Cs2KHTe2O8 [C2/m] / HSE / mean Te-site bond distance (CN = 4): 1.815 angstrom
CoCu [P-3m1], external pressure of 10 GPa / GGA-PBEsol / cell volume per atom: 10 A^3/atom
Ca2CeIn9 [I4/mmm] / GGA-PBEsol / ρ: 6.998 g/cm^3 / average nearest-neighbor distance: 3.264 angstrom / unit-cell edge length a: 6.561 angstrom / unit-cell parameter c: 27.64 angstrom / mean Ce-site bond distance (CN = 12): 3.275 angstrom
Ru4IrRhSi2 [P-4m2] / PET-OMat-S (machine-learned potential) / minimum optical phonon frequency ω_min at the Γ point (imaginary modes negative): -168.8 cm⁻¹
Ba2Mg4InSn3 [P-4m2] / GGA-PBEsol / cell volume per atom: 28 A^3/atom
cubic KMnCl3, -3% (111) biaxial strain, out-of-plane dimension fixed / PBEsol+U / highest spin magnetic moment among all atomic sites: 4.501 μB / strain energy: 12.16 meV per atom / average in-plane stress (tensile positive): -2.770 GPa; vs observed: unstrained KMnCl3 (orthorhombic, Pnma): ordered moment = 3.78 μB (for Mn, 1.4 K)
VO [I-4m2] / BEEF-vdW / cell volume per atom: 12 A^3/atom; vs observed: VO (Fm-3m): volume = 8.57 Å³/atom (diffraction)
W2O5 [C2/c], biaxially strained by -2% in the (001) plane / r²SCAN / cell volume per atom: 11 A^3/atom
Fe3Ni4Si [I4/mmm] / r²SCAN / bulk modulus B_0: 173 GPa
Ga2SnTe [I-42d] / HSE / calculated band gap: 0.6 eV
ordered LaAs0.8P0.2 [R-3m] / SevenNet-l3i5 (machine-learned potential) / second-order elastic constant C44: 44.99 GPa / isotropic Poisson ratio (VRH): 0.286 / speed of sound (longitudinal, polycrystalline): 4.356 km/s / aggregate shear-wave velocity V_S: 2.383 km/s / elastic Debye temperature θ_D: 256.9 K
LiFeF6 [R-3] / MS1 / formation energy per atom: -2.0 eV atom⁻¹
MoSi2 [P4/mmm] / WC / density of states within about 0.2 eV of the Fermi energy: 0.645 states/eV per atom / average v_F: 3.181 10⁵ m/s
CdAl2O4 [Imma], +1.5% biaxial strain in the (001) plane / HSE / cell volume per atom: 11 A^3/atom
Rb4NaAgLi2Te4 [I-42m] / GGA-PBEsol / unit-cell edge length a: 7.002 angstrom / unit-cell parameter c: 16.02 angstrom / ρ: 4.215 g/cm^3 / average nearest-neighbor distance: 3.139 angstrom
TiNi3Si2 [C2/m] / r²SCAN / density of states within about 0.4 eV of the Fermi energy: 0.612 states/eV per atom